Calculated properties

We ran HSE06 on Na2AgTlF6 (space group R3) (-2% biaxial strain in the (11-20) plane) and found that its volume is 15.2 Å³/atom.

We ran PET-MAD-S 1.6 (machine-learned potential) on ZnV2O6 (space group C2) (remark: doubtful) and found that its volume is 12.7 Å³/atom. When it is measured, the volume is 11.07 Å³/atom (diffraction).

When Zr2Au4Cd3 (space group C2/m) is calculated with PBEsol (remark: doubtful: it relaxed to a cell whose proportions differ from the given one's by over 8%), the volume is 18.8 Å³/atom.

When Pd5AuIn4 (space group P4/mmm) ((100) biaxial strain, ε = +3%) is calculated with r²SCAN, the volume is 17.5 Å³/atom.

When OsO3 (space group P6/mmm) is calculated with PBEsol+SOC, the volume is 10.4 Å³/atom.

When YHfCoGe2 (space group I-4m2) is calculated with MACE-MPA-0 (machine-learned potential), the volume is 18.6 Å³/atom.

When NbVB2 (space group P21/m) (P21/m atomic arrangement with 60% mixed pairs) is calculated with PBEsol, the volume is 10.1 Å³/atom.

When Cu2CdGeSe2Te2 (space group C2) is calculated with MACE-MPA-0 (machine-learned potential), the volume is 26.8 Å³/atom.